NbTiZr2Ge2 (#115) | r2SCAN | density: 7.063 g/cm³ | mean distance to the nearest neighbour: 2.751 Å | lattice constant a: 3.826 Å | lattice constant c: 7.526 Å | mean distance from the Zr site to its 5 nearest neighbours: 2.818 Å
ordered Hf0.5Ti1.5NbN3 (#149), on the lattice of HfNb2Mo3N6 | r2SCAN | resistivity from phonons at 300 K (in the basal plane): 29.85 μΩ cm | resistivity from phonons at 300 K (along c): 76.14 μΩ cm | electron-phonon coupling constant λ: 0.650 | electrons' mean free path at 300 K: 2.942 nm
Te (#76) | BEEF-vdW (remark: without LO-TO splitting) | highest zone-center phonon: 159 cm-1 [experimental value: Te (hexagonal (trigonal) tellurium, P3121): highest zone-centre phonon 141.1 cm⁻¹ (Raman)]
Ga5N3P2 (#160) | r2SCAN | volume: 14.6 Å³/atom
MgGeO3 (P21/m), +2.4% biaxial strain in the (001) plane | HISS | computed smallest direct gap: 6.195 eV [experimental value: unstrained MgGeO3 (Pbca): optical gap 5.68 eV (polycrystal, 295 K, diffuse reflectance)]
SnInCu10 (#12) | LDA | density of states within about 0.4 eV of the Fermi level: 0.279 states/eV per atom
AlAu2Ti (#225), on the lattice of TiAu2In | r2SCAN (remark: doubtful: the average over energy may be far from the value at the Fermi level itself, and can even change the other way) | density of states within about 0.2 eV of the Fermi level: 0.512 states/eV per atom
Mg2Si (#225), +4.5% shear strain between [001] and [110] | LAK | energy relative to the unstrained cell: 7.309 meV/atom | shear stress: 2.475 GPa